PBE+D3(BJ) gives VBrCl (Cm, no. 8) a largest atomic spin magnetic moment of 2.324 Bohr magnetons.

PBE+U predicts that HfCrO4 (P21/c, no. 14) has a largest atomic spin magnetic moment of 2.130 Bohr magnetons.

As measured, Fe (fcc, Fm-3m) has an ordered moment of 0.7 μB (for Fe, metastable fcc phase). AM05 predicts that iron (Fm-3m, no. 225) (remark: doubtful) has a largest atomic spin magnetic moment of 0.340 Bohr magnetons.

TPSS gives Mn2PCl (P4mm) (on the lattice of Mn2AsCl) a largest atomic spin magnetic moment of 3.657 Bohr magnetons.

DFT-PBEsol predicts that Cu2AgF3 (P-3m1, no. 164) has a largest atomic spin magnetic moment of 0.153 Bohr magnetons.

DFT-r2SCAN predicts that Rb2CuMnF6 (Fm-3m, no. 225) has a largest atomic spin magnetic moment of 4.400 Bohr magnetons.

DFT-r2SCAN gives NaVPO5 (C2/c) (spins ferromagnetic) (remark: doubtful: two programs disagree under PBEsol) a largest atomic spin magnetic moment of 1.027 Bohr magnetons.

DFT-PBEsol predicts that a two-dimensional structure of manganese chromate (constrained to the FeCrO4 lattice) (remark: doubtful) has a largest atomic spin magnetic moment of 2.799 Bohr magnetons.

DFT-r2SCAN gives Mn4TiSnO8 (I-4m2, no. 119) a largest atomic spin magnetic moment of 4.490 Bohr magnetons.

HSEsol gives LuScFe4O8 (C2/m, no. 12) (remark: not the ground state) a largest atomic spin magnetic moment of 3.729 Bohr magnetons.

As measured, CrN (orthorhombic antiferromagnetic, Pnma) has an ordered moment of 2.36 μB (for Cr, neutron diffraction). TPSS predicts that chromium nitride (I4/mmm, no. 139) has a largest atomic spin magnetic moment of 2.180 Bohr magnetons.

DFT-r2SCAN predicts that CsGaVO4 (Imm2, no. 44) has a largest atomic spin magnetic moment of 0.870 Bohr magnetons.

PBE+U gives Na3PtMnO4 (Cmcm, no. 63) a largest atomic spin magnetic moment of 3.770 Bohr magnetons.

DFT-PBE gives Na3Co4Si4 (I-43m, no. 217) a largest atomic spin magnetic moment of 0.000 Bohr magnetons.

In the lab, unstrained Li2NiW2O8 (triclinic, P-1) shows an ordered moment of 1.8 μB (for Ni, 1.5 K, neutron powder diffraction). DFT-PBE gives Li2NiW2O8 (P-1, no. 2) (under biaxial strain of +2% in the (010) plane) a largest atomic spin magnetic moment of 1.578 Bohr magnetons, a strain energy Es of 5.098 meV/atom and an average of the two in-plane principal stresses (tension taken as positive) of 4.107 GPa.

DFT-r2SCAN gives Li3MnB3O7 (P-1) a largest atomic spin magnetic moment of 4.560 Bohr magnetons.

Experimentally, unstrained K2NiF4 (K2NiF4 type, I4/mmm) has an ordered moment of 2 μB (for Ni). LDA+U gives potassium tetrafluoronickelate(II) (I4/mmm, no. 139) (shear strain of +3.38% between the [100] and [001] directions) a largest atomic spin magnetic moment of 1.714 Bohr magnetons.

DFT-PBEsol predicts that TbNiSb (F-43m) has a largest atomic spin magnetic moment of 5.922 Bohr magnetons.

DFT-PBE predicts that Co4V4Si7 (I4/mmm, no. 139) has a largest atomic spin magnetic moment of 0.000 Bohr magnetons.

PBE+U gives Na2PtCrF7 (Cc, no. 9) a largest atomic spin magnetic moment of 2.980 Bohr magnetons.

LDA+U predicts that manganese orthotellurate (R-3, no. 148) (under biaxial strain of -0.75% in the (11-20) plane) (remark: not the ground state) has a largest atomic spin magnetic moment of 4.498 Bohr magnetons.

PBE+U predicts that NaHg2NiF7 (Imma) has a largest atomic spin magnetic moment of 1.850 Bohr magnetons.

DFT-PBE gives ScFe4Al4Sn4 (Fmm2, no. 42) a largest atomic spin magnetic moment of 1.650 Bohr magnetons.

PBE+D3(BJ) gives VMoSe2Te2 (P3m1, no. 156) a largest atomic spin magnetic moment of 0.806 Bohr magnetons.